DFT results

Crystal & Space group & System & Theory & Result & experiment \\
\hline
Na$_{2}$AgI$_{3}$ & Immm & - & HSE06 & calculated smallest direct gap 3.744 eV & - \\
AgCNS & R3m & - & LDA & calculated smallest direct gap 2.431 eV & - \\
rock-salt PbSe & Fm-3m & +5.4% shear strain between [001] and [110] & MN12-SX & calculated smallest direct gap 1.087 eV & unstrained PbSe (rocksalt, Fm-3m): smallest direct gap = 0.29 eV (300 K) \\
Pb3Zn2SeTe4 & R3m & on the lattice of Hg3Zn2SeTe4 & HSE06 & calculated smallest direct gap 0.774 eV & - \\
stannite-type Cu$_{2}$CdGeTe$_{4}$ & - & uniaxially strained by -1.6% along [001] & GW (G0W0@HSE06) & calculated smallest direct gap 0.620 eV & - \\
CsIF$_{6}$ & R-3 & biaxially strained by +2% in the (10-10) plane, cell otherwise fixed & GW (G0W0@HSE06) & calculated smallest direct gap 7.482 eV & - \\
HgPbCl$_{6}$ & R-3 & lattice parameters set to HgSnCl$_{6}$ values & AK13 & calculated smallest direct gap 1.225 eV & - \\
β-cristobalite SiO$_{2}$ & I-42d & under +3% shear between [110] and [001] & HSE06 & calculated smallest direct gap 7.551 eV; energy relative to the unstrained cell 1.158 meV/atom; shear stress 0.847 GPa & unstrained SiO2 (P42/mnm): optical gap = 8.75 eV (single crystal, 290 K, optical absorption threshold) \\
Nb$_{2}$MoO$_{8}$ & P1 & - & optB86b-vdW & calculated smallest direct gap 2.491 eV & - \\
RbLiZrF$_{6}$ & P312 & lattice parameters set to RbLiTiF$_{6}$ values & r²SCAN & calculated smallest direct gap 7.948 eV & - \\
HfSnO$_{4}$ & I-4m2 & biaxially strained by +1.6% in the (110) plane, cell otherwise fixed & M08-SO & calculated smallest direct gap 7.838 eV & - \\
CsRbH$_{2}$S$_{2}$ & Pm & (100) in-plane biaxial strain of -0.75% & PBEsol & calculated smallest direct gap 3.031 eV & - \\